1. orthorhombic WZrHf<sub>2</sub>Si<sub>4</sub> (#47), at 12 GPa: r²SCAN calculated band gap E<sub>g</sub> 0.0 eV
2. 6H-ZnS (#186), started as P63mc (form 2): PBE0@PBE calculated band gap E<sub>g</sub> 3.9 eV [experiment: band gap = 3.84 eV (6H)]
3. rhombohedral GaSc<sub>3</sub>YN<sub>5</sub> (#160), on the lattice of YSc3InN5: DFT-LDA calculated band gap E<sub>g</sub> 0.3 eV
4. Zn2SnGeO6 (R3), +2.4% biaxial strain in the (0001) plane, other dimensions held: DFT-LDA calculated band gap E<sub>g</sub> 1.7 eV
5. W4S3Se5 (P3m1), +2% biaxial strain in the (0001) plane: optB88-vdW calculated band gap E<sub>g</sub> 0.4 eV
6. cubic Cd<sub>3</sub>Na<sub>2</sub>Te<sub>4</sub> (#215), on the lattice of Na2Mg3Te4: PBE0 calculated band gap E<sub>g</sub> 2.6 eV
7. orthorhombic ordered Hf<sub>0.5</sub>Zr<sub>0.5</sub>O<sub>2</sub> (#59), +1.6% biaxial strain in the (001) plane, other dimensions held: GGA-PBE calculated band gap E<sub>g</sub> 3.9 eV
8. rhombohedral Bi<sub>2</sub>Te<sub>2</sub>S (#166): DFT-LDA (remark: doubtful: the gap is so narrow that the bands may be crossed or inverted) calculated band gap E<sub>g</sub> 0.0 eV [experiment: band gap = 0.22 eV (polycrystal, from the Seebeck coefficient against temperature)]
9. zinc-blende GaN (F-43m): r²SCAN calculated band gap E<sub>g</sub> 2.2 eV [experiment: band gap = 3.23 eV (zincblende, 298 K)]
10. rhombohedral ordered In<sub>0.5</sub>Ga<sub>0.5</sub>P (#160), on the lattice of InGaAs2: TPSS (remark: doubtful: the gap is so narrow that the bands may be crossed or inverted) calculated band gap E<sub>g</sub> 0.1 eV [experiment: unstrained In0.5Ga0.5P (CuPt-ordered, R3m): band gap = 1.85 eV (298 K, ordered alloy, smallest gap observed)]
11. tetragonal SnTiBa<sub>2</sub>O<sub>6</sub> (#123): GGA-PBE calculated band gap E<sub>g</sub> 2.1 eV
12. hexagonal WCrN<sub>2</sub> (#189): rSCAN calculated band gap E<sub>g</sub> 0.0 eV
13. dysprosium cobalt silicide (DyCo₂Si₂) (I4/mmm): GGA-PBEsol calculated band gap E<sub>g</sub> 0.0 eV
14. orthorhombic MnK<sub>2</sub>PI (#46), spins ferromagnetic: HSE calculated band gap E<sub>g</sub> 1.5 eV
15. ZrWS<sub>4</sub>, 2D slab, -1% uniaxial strain in its plane, at right angles to a shortest lattice vector: GGA-PBEsol calculated band gap E<sub>g</sub> 0.0 eV
16. hexagonal ordered W<sub>0.75</sub>Mo<sub>0.25</sub>S<sub>2</sub> (#187), -1.5% biaxial strain in the (0001) plane: HSE06@PBE calculated band gap E<sub>g</sub> 1.3 eV [experiment: W0.75Mo0.25S2 (alloy, P63/mmc): band gap = 2.27 eV (1 layer, 300 K, scanning tunnelling spectroscopy)]
17. rhombohedral ordered Al<sub>1.5</sub>Ga<sub>0.5</sub>O<sub>3</sub> (#148), +2% biaxial strain in the (0001) plane: HSE06@PBE calculated band gap E<sub>g</sub> 6.2 eV [experiment: Al1.5Ga0.5O3 (alloy, R-3c): band gap = 7.88 eV (film, XPS energy-loss onset)]
18. Sb2SeTe2 (R3m): PBE+D3(BJ) calculated band gap E<sub>g</sub> 0.2 eV [experiment: Sb2SeTe2 (alloy, R-3m): band gap = 0.24 eV (300 K, infrared transmission)]
19. trigonal Al<sub>3</sub>N<sub>2</sub>P (#156): TPSS calculated band gap E<sub>g</sub> 0.0 eV
20. monoclinic TiSi<sub>2</sub>O<sub>6</sub> (#5): HSE calculated band gap E<sub>g</sub> 6.0 eV
21. hexagonal SiAs<sub>2</sub>O<sub>7</sub> (#176), on the lattice of SiP2O7: GGA-PBE calculated band gap E<sub>g</sub> 3.5 eV
22. galena (PbS) (#225): GGA-PBE calculated band gap E<sub>g</sub> 0.3 eV [experiment: band gap = 0.4 eV (galena)]
23. rhombohedral Li<sub>2</sub>Na<sub>2</sub>OSe (#166): revPBE+D3(BJ) calculated band gap E<sub>g</sub> 1.4 eV
24. hexagonal ordered GaSe<sub>0.5</sub>S<sub>0.5</sub> (#186), +0.75% biaxial strain in the (0001) plane: revPBE+D3 calculated band gap E<sub>g</sub> 0.9 eV
25. rhombohedral ordered AlP<sub>0.25</sub>As<sub>0.5</sub>Sb<sub>0.25</sub> (#160): GW (G₀W₀@PBEsol) calculated band gap E<sub>g</sub> 1.1 eV
26. monoclinic ordered AlP<sub>0.75</sub>As<sub>0.25</sub> (#6): vdW-DF-C09 calculated band gap E<sub>g</sub> 1.4 eV
27. matlockite-type BaFCl (P4/nmm): HSE calculated band gap E<sub>g</sub> 6.8 eV
28. Ge3SiO8 (C2): GW (G₀W₀@PBE) calculated band gap E<sub>g</sub> 6.7 eV
29. fluorite-type MgF<sub>2</sub> (#225): HSE06@PBE calculated band gap E<sub>g</sub> 8.5 eV [experiment: MgF2 (P42/mnm): band gap = 12.0 eV]
30. trigonal AlGa<sub>5</sub>P<sub>4</sub>As<sub>2</sub> (#156), +1.6% uniaxial strain along [11-20], other dimensions held: HSE06@PBE calculated band gap E<sub>g</sub> 1.1 eV
31. orthorhombic ordered Hf<sub>0.25</sub>Zr<sub>0.75</sub>O<sub>2</sub> (#47), at 6 GPa: PBE0 calculated band gap E<sub>g</sub> 5.8 eV
32. cubic Re<sub>2</sub>Mn<sub>2</sub>O<sub>7</sub> (#227): GGA-PBEsol calculated band gap E<sub>g</sub> 0.0 eV